First-principles data

Task: estimate the HSE result for beta-CuGaO2 (ε = -2.4% along [001], all other strain components zero).
Answer: calculated Eg 1.29 eV
Experiment gives CuGaO2 (Pna21) an optical gap of 1.47 eV (at an unstated temperature, by diffuse reflectance, on a powder).